DFT results

Formula  Space group  Case  Functional  Remark  Highest optical phonon frequency at Γ [cm-1]  measured
beta-HfBaP2O8  -  -  r2SCAN+D3(BJ)  without LO-TO splitting  1216  -
InAl3N2As2  P3m1  +3.6% shear strain between [1-100] and [11-20]  MACE-MPA-0 (machine-learned potential)  without LO-TO splitting  660  -
intermetallic TiCo2In  Fm-3m  on the lattice of HfCo2In  SevenNet-l3i5 (machine-learned potential)  without LO-TO splitting  174  -
In2SeMoO8  Cmmm  -  DFT-r2SCAN  without LO-TO splitting  798  -
In4GaAs5  I-4  -  PET-OMat-S (machine-learned potential)  without LO-TO splitting  225  In0.8Ga0.2As (alloy, F-43m): highest zone-centre phonon = 250 cm⁻¹ (far-infrared reflectivity)
intermetallic FeCo2Ga3  P4/mmm  -  PET-OMat-S (machine-learned potential)  without LO-TO splitting  263  -
intermetallic Ti2Rh  I4/mmm  +1% biaxial strain in the (100) plane  DFT-HSE06  without LO-TO splitting  362  -
zirconium molybdenum palladium silicide Zr3MoPd2Si3  Amm2  -  PET-OMat-S (machine-learned potential)  without LO-TO splitting  353  -